Crystal; Symmetry; Case; Theory; Calculated band gap [eV]; measured
TiNb5C3N3; Cm, No. 8; -2.4% (010) biaxial strain, out-of-plane dimension fixed; PBE; 0.00; -
ScSb5O12; R-3m, No. 166; -; PBE; 2.95; -
Mn3Pt; P-4m2, No. 115; -0.75% biaxial strain parallel to (001); PBEsol; 0.00; unstrained Mn3Pt (cubic L1_2, Pm-3m): band gap = 0 eV (metallic, no gap)
YIn2N3; Immm, No. 71; +0.8% biaxial strain parallel to (001); HSE06@PBE; 1.07; -